K2GeI6 (I4/m)
functional: r2SCAN meta-GGA
remark: doubtful: the cell is unstable against strain in DFT
C44: 4.67 GPa
VRH Poisson's ratio: 0.354
polycrystalline P-wave velocity: 2.092 km s⁻¹
polycrystalline transverse sound velocity: 0.994 km s⁻¹
Debye temperature derived from elastic moduli: 97.60 K

Ba₂NiCu₃Si₂ (P3m1)
functional: MACE-MPA-0 (machine-learned potential)
remark: without LO-TO splitting
ω_max(Γ): 302 cm^-1

ReSnTeS₂Se (Cm)
functional: r2SCAN+rVV10
calculated band gap: 0.00 eV

ScP (scandium phosphide) (P6₃/mmc), relaxed from the NiAs structure type
functional: PET-OMAD-S (machine-learned potential)
heat of formation: -1.40 eV per atom
lab value: ScP (Fm-3m): formation enthalpy -343 kJ/mol, or -1.78 eV/atom (298 K, Knudsen effusion at 1767-2209 K)

Ba3ZrTi2O9 (Pmm2)
functional: DFT-LDA
CBM effective mass: 0.67 m_0

C (carbon) (C2/m)
functional: BEEF-vdW
calculated band gap: 3.69 eV
lab value: C (diamond, Fd-3m): band gap 5.5 eV (300 K)

TaCo₆Al₅ (Cmmm)
functional: DFT (PBEsol)
heat of formation: -0.57 eV per atom

Ta₇VAu₄ (I4mm)
functional: HSE06 hybrid DFT
density of states within about 0.4 eV of the Fermi energy: 0.511 states/eV per atom

C₉H₅N (P1̄)
functional: HSE06+BSE
binding energy of the first direct exciton: 1.759 eV
lowest bright exciton energy: 2.522 eV

NbS₂ (niobium disulfide) (P6₃/mmc)
functional: rev-vdW-DF2
density of states within about 0.4 eV of the Fermi energy: 0.587 states/eV per atom

BiInS₃ (Cmc2₁)
functional: HSE06+D3(BJ)
strong optical absorption onset E_onset at 10 μm⁻¹: 3.087 eV
R at 589 nm: 25.88 %
refractive index n (λ = 589 nm): 3.071
absorption index k at 589 nm: 0.000
refractive index n (λ = 193 nm): 1.542
absorption index k at 193 nm: 2.031

Co₅Ni₄ (I4/mmm)
functional: EAM (force field)
C44: 81.56 GPa
VRH Poisson's ratio: 0.318
polycrystalline P-wave velocity: 5.927 km s⁻¹
polycrystalline transverse sound velocity: 3.063 km s⁻¹
Debye temperature derived from elastic moduli: 448.1 K

Ni₃N (nickel nitride) (P6₃22), +1% biaxial strain parallel to (101̄0)
functional: HSE06 hybrid DFT
cell volume per atom: 9.7 Å^3/atom

Zr2GeC MAX phase (P63/mmc), +1.5% biaxial strain in the (0001) plane
functional: r2SCAN meta-GGA
cell volume per atom: 16.9 Å^3/atom

TiTa2NiSi4 (Pmm2)
functional: r2SCAN meta-GGA
remark: doubtful: it relaxed to a cell whose proportions differ from the given one's by over 8%
lowest q = 0 optical phonon frequency ν_opt (minus sign if imaginary): -89.73 cm^-1

ScInSn (Cmcm)
functional: DFT (PBEsol)
density of states within about 0.2 eV of the Fermi energy: 0.549 states/eV per atom